First-principles data

Task: estimate the r2SCAN+rVV10 result for Tl3PbU3Se8 (R-3m).
Answer: U magnetic moment 2.24 Bohr magnetons

Q: What does r2SCAN+rVV10 shifted to the HSE06 gap give for C₄₀H₃₄N₄ (P-1)?
A: The refractive index in the long-wavelength limit is 2.20, the ε_∞ is 4.85, the refractive index at 589 nm is 3.36, the static electronic birefringence is 0.764, the birefringence (λ = 589 nm) is 3.397 and the optical absorption edge at 1 μm⁻¹ (direct transitions only) is 1.84 eV.

Q: What does DFT-HSE06 give for BeO (P6₃/m)?
A: The theoretical smallest direct gap is 8.34 eV and the theoretical E_g^SOC is 8.31 eV.
When BeO (P63mc) is measured, the band gap is 10.6 eV. When BeO (wurtzite, P63mc) is measured, the band gap is 10.6 eV.

Q: What does DFT-r2SCAN give for CaLa₂ZrO₆ (R-3)?
A: The n-type DOS effective mass is 17 mₑ, the effective DOS N_c (T = 300 K) is 1.8e+21 cm⁻³, the splitting between the lowest and second-lowest conduction bands is 0.20 eV, the hole mass is 2.1 mₑ, the density-of-states mass m_d* for holes is 5.1 mₑ and the VB effective density of states at 300 K is 2.9e+20 cm⁻³.

Task: estimate the DFT-r2SCAN result for Ba₂PtSi (P2₁/m).
Answer: absorptive part of the interband relative permittivity at 0.5 eV 20, absorptive part of the interband relative permittivity at 0.75 eV 16, absorptive part of the interband relative permittivity at 1 eV 17, absorptive part of the interband relative permittivity at 1.25 eV 15, absorptive part of the interband relative permittivity at 1.5 eV 15 and absorptive part of the interband relative permittivity at 2 eV 11

Task: estimate the DFT-r2SCAN result for Mg2TiRh2 (Cmmm).
Answer: bulk resistivity times mean free path along the axis where the product is largest 42.6 ×10⁻¹⁶ Ω m²

Q: What does r2SCAN+U+rVV10 give for VF3·3H2O (R3m)?
A: The mean atoms-in-molecules (AIM) charge on V is 2.11 e, the mean atoms-in-molecules (AIM) charge on O is -1.28 e, the mean atoms-in-molecules (AIM) charge on H is 0.67 e and the mean atoms-in-molecules (AIM) charge on F is -0.76 e.

Task: estimate the DFT-r2SCAN result for Pd₈InSe₂ (Cm).
Answer: Pd-4d N(E_F) per eV per Pd atom 0.36, In-5s N(E_F) per eV per In atom 0.084, In-5p N(E_F) per eV per In atom 0.25 and Se-4p N(E_F) per eV per Se atom 0.50